zinc-blende ZnSe, (110) surface, 12.0-Å-thick slab | HSE | electron affinity (EA): 3.41 eV; vs measured: electron affinity = 4.12 eV ((110) face, photoemission ionisation energy minus band gap)
monoclinic BiSb₃Sn₂Te₈ in Cm, isolated sheet, 1 layer thick | rev-vdW-DF2 | electron affinity (EA): 4.47 eV
monoclinic Br₄MgZn in P2/m, isolated sheet, 1 layer thick | PBE+D3 | electron affinity (EA): 3.61 eV
SnSi5 in P3m1, (11-20) surface, 4.0 Å film, hydrogen-capped | PW91 | electron affinity (EA): 3.09 eV
cubic magnesium silicide in Fm-3m, (111) surface, 18.3-Å-thick slab | r²SCAN | electron affinity (EA): 2.68 eV
tetragonal CGe₂Si₅ in I-4, (100) surface, 13.2-Å-thick slab | GGA-PBEsol | electron affinity (EA): 4.49 eV
rhombohedral GeSi₃ in R3m, (11-20) surface, H-terminated 7.8 Å slab | GGA-PBEsol | electron affinity (EA): 3.55 eV
monoclinic CdHg₄Se₆Zn in Cm, (010) surface, 19.2-Å-thick slab | GGA-PBEsol | electron affinity (EA): 5.13 eV
TaNbO5 in Pmn21, (100) surface, 5.8 Å film | GGA-PBEsol | electron affinity (EA): 3.92 eV
InCu3O2 in R-3m, (0001) surface, 9.8 Å film | GGA-PBE | electron affinity (EA): 4.30 eV
orthorhombic vanadium(III) oxychloride in Pmmn, isolated sheet, 2 layers thick | r²SCAN | electron affinity (EA): 5.47 eV
orthorhombic GeRuS in Pmn2₁, (100) surface, 7.4-Å-thick slab | WC | electron affinity (EA): 4.53 eV
In₆SSe₂Te₃, isolated sheet | PBE0@PBE (remark: doubtful) | electron affinity (EA): 3.65 eV
rhombohedral gallium(II) sulfide in R-3m, isolated sheet, 1 layer thick | HSE06@PBE | electron affinity (EA): 3.33 eV
InGaSSe in R3m, sheet, 4 layers | r2SCAN+D4 (remark: doubtful) | electron affinity (EA): 4.49 eV
monoclinic CaCdF₄ in C2/m, (100) surface, 18.7-Å-thick slab | GGA-PBEsol | electron affinity (EA): 3.77 eV
monoclinic GeO₄Si in P2₁/c, (010) surface, 8.7-Å-thick slab | r²SCAN | electron affinity (EA): 5.03 eV
monoclinic Bi₃SbTe₆ in Pm, isolated sheet, 3 layers thick | LDA (remark: doubtful) | electron affinity (EA): 4.79 eV
germanium selenide, isolated sheet | LDA | electron affinity (EA): 3.57 eV
tetragonal As₂Ga₃Sb in I-4m2, (100) surface, 4.1-Å-thick slab | PBE+D3(BJ) | electron affinity (EA): 3.86 eV
orthorhombic indium(I) iodide in Cmcm, (001) surface, 9.3-Å-thick slab | LDA | electron affinity (EA): 3.75 eV
W2MoS5Se, sheet | r2SCAN+D3(BJ) (remark: doubtful) | electron affinity (EA): 4.19 eV
KCaCO3F in P-6m2, (11-20) surface, 7.7 Å film | r²SCAN | electron affinity (EA): 1.40 eV
tiemannite (mercury selenide), (110) surface, 11.1-Å-thick slab | GGA-PBE | electron affinity (EA): 5.01 eV